* rock-salt NaCl: r2SCAN speed of sound for longitudinal waves 4.79 km/s, S-wave velocity V_S 2.79 km/s, Θ_D 326 K; vs expt.: longitudinal speed of sound = 4.55 km/s (halite, isotropic polycrystal average), transverse speed of sound = 2.59 km/s (halite), Debye temperature = 322 K (from elastic constants)
* hexagonal MgB2: PBEsol speed of sound for longitudinal waves 10.8 km/s, S-wave velocity V_S 6.76 km/s, Θ_D 1023 K; vs expt.: Debye temperature = 750 K (AlB2 type, calorimetric, specific heat)
* orthorhombic Ge1 Mn1 O3 (Pbca): r2SCAN+D4 speed of sound for longitudinal waves 5.85 km/s, S-wave velocity V_S 3.04 km/s, Θ_D 441 K; vs expt.: Debye temperature = 230 K (orthopyroxene (enstatite type), calorimetric, from heat capacity between 15.6 and 29 K); Ge1 Mn1 O3 (ilmenite structure, R-3): longitudinal speed of sound = 6.96 km/s (polycrystal), transverse speed of sound = 3.61 km/s (polycrystal)
* monoclinic B4 C1 (Cm): LAK speed of sound for longitudinal waves 14.6 km/s, S-wave velocity V_S 9.37 km/s, Θ_D 1574 K; vs expt.: B4 C1 (R-3m): transverse speed of sound = 8.897 km/s (polycrystal, ultrasonic), Debye temperature = 1480 K (polycrystal, from elastic constants, ultrasonic pulse-echo overlap); B4 C1 (rhombohedral, R-3m): longitudinal speed of sound = 13780 m/s (300 K, nominally B4 C1)